First-principles data

K2LiVO4 [Cmc21]; DFT (r2SCAN); ρ 2.69 g/cm³; ΔE vs. competing phases 10 meV per atom; cohesive energy Ec 4.85 eV per atom
ordered In0.75Al0.25P [I-42m]; hybrid DFT (HSE06); calculated E_gap 1.99 eV [lab value: In0.75Al0.25P (alloy, P63mc): band gap = 2.05 eV (nanostructure, 300 K, cathodoluminescence)]
ordered Ge0.75Si0.25S2 [Cc]; r2SCAN+rVV10 (remark: without LO-TO splitting); highest phonon wavenumber at q = 0 (without LO–TO splitting) 553 cm-1
VBO4 [I-4]; DD-RSH-CAM; calculated energy by which the lowest direct gap exceeds the band gap with the DD-RSH-CAM functional 0.00 eV